Cd4HgTe5 [P3m1] by Stillinger-Weber (force field) → C44 16.92 GPa, ν_VRH 0.308, speed of sound (longitudinal, polycrystalline) 3.272 km s⁻¹, transverse elastic wave velocity in the polycrystal 1.723 km s⁻¹, Debye temperature from elastic wave velocities 177.2 K
Hg2CdTe3 [P3m1], in the Hg2ZnTe3 lattice by MACE-MPA-0 (machine-learned potential) → C44 9.99 GPa, ν_VRH 0.384, speed of sound (longitudinal, polycrystalline) 2.962 km s⁻¹, transverse elastic wave velocity in the polycrystal 1.284 km s⁻¹, Debye temperature from elastic wave velocities 132.6 K
In3NAs2 [I-4m2] by r2SCAN → C44 38.20 GPa, ν_VRH 0.316, empirical Vickers hardness estimate 4.726 GPa, speed of sound (longitudinal, polycrystalline) 4.406 km s⁻¹, transverse elastic wave velocity in the polycrystal 2.286 km s⁻¹, Debye temperature from elastic wave velocities 266.0 K
wurtzite InAs [P6_3mc] by PET-OMat-S (machine-learned potential) → C44 21.40 GPa, ν_VRH 0.277, empirical Vickers hardness estimate 3.756 GPa, speed of sound (longitudinal, polycrystalline) 3.898 km s⁻¹, transverse elastic wave velocity in the polycrystal 2.165 km s⁻¹, Debye temperature from elastic wave velocities 231.9 K; vs experiment: InAs (F-43m): Poisson's ratio = 0.3, longitudinal speed of sound = 4.35 km/s, transverse speed of sound = 2.35 km/s; InAs (sphalerite, F-43m): Vickers hardness = 3.3 GPa, Debye temperature = 249 K
Mg4AlSb [R-3m] by PET-OMAD-S (machine-learned potential) → C44 24.43 GPa, ν_VRH 0.245, speed of sound (longitudinal, polycrystalline) 5.198 km s⁻¹, transverse elastic wave velocity in the polycrystal 3.022 km s⁻¹, Debye temperature from elastic wave velocities 342.1 K
TaRu3 [Pm-3m] by r²SCAN+rVV10 → C44 188.4 GPa, ν_VRH 0.302, speed of sound (longitudinal, polycrystalline) 5.967 km s⁻¹, transverse elastic wave velocity in the polycrystal 3.180 km s⁻¹, Debye temperature from elastic wave velocities 433.9 K
HfWN2 [P-6m2] by SevenNet-0 (machine-learned potential) → C44 66.80 GPa, ν_VRH 0.390, speed of sound (longitudinal, polycrystalline) 6.423 km s⁻¹, transverse elastic wave velocity in the polycrystal 2.731 km s⁻¹, Debye temperature from elastic wave velocities 417.7 K
NiSi2 [Fm-3m] by PW91 → C44 67.04 GPa
Ti2NbCN2 [I4mm] by PET-OMat-S (machine-learned potential) → C44 137.6 GPa, ν_VRH 0.244, speed of sound (longitudinal, polycrystalline) 8.822 km s⁻¹, transverse elastic wave velocity in the polycrystal 5.135 km s⁻¹, Debye temperature from elastic wave velocities 778.0 K
α-Ta by PBEsol → C44 77.44 GPa, ν_VRH 0.350, speed of sound (longitudinal, polycrystalline) 4.210 km s⁻¹, transverse elastic wave velocity in the polycrystal 2.022 km s⁻¹, Debye temperature from elastic wave velocities 260.0 K; vs experiment: C44 = 82 GPa (bcc), Poisson's ratio = 0.337, longitudinal speed of sound = 4.19 km/s (polycrystal, ambient reference value in a shock-compression study), transverse speed of sound = 2 km/s (293 K), Debye temperature = 240 K (low-temperature value)
BaCaHf2O6 [P4mm] by MACE-MPA-0 (machine-learned potential) → C44 25.66 GPa, ν_VRH 0.330, speed of sound (longitudinal, polycrystalline) 5.457 km s⁻¹, transverse elastic wave velocity in the polycrystal 2.752 km s⁻¹, Debye temperature from elastic wave velocities 376.5 K
gray Se by PET-OMat-S+D3(BJ) (machine-learned potential) → C44 29.98 GPa, ν_VRH 0.254; vs experiment: C44 = 18.3 GPa (single crystal), Poisson's ratio = 0.27
Sr2AsF [P4/mmm] by SevenNet-l3i5 (machine-learned potential) → C44 13.05 GPa, ν_VRH 0.279, speed of sound (longitudinal, polycrystalline) 4.066 km s⁻¹, transverse elastic wave velocity in the polycrystal 2.250 km s⁻¹, Debye temperature from elastic wave velocities 250.3 K
CaHgBr3 [R3c] by PET-MAD-S 1.6 (machine-learned potential) → C44 9.62 GPa
RuAl5 [R-3c] by PET-OMat-S (machine-learned potential) → C44 36.43 GPa
GeSnSSe [P4/mmm] by PBE → C44 21.30 GPa, ν_VRH 0.253, speed of sound (longitudinal, polycrystalline) 4.345 km s⁻¹, transverse elastic wave velocity in the polycrystal 2.498 km s⁻¹, Debye temperature from elastic wave velocities 285.8 K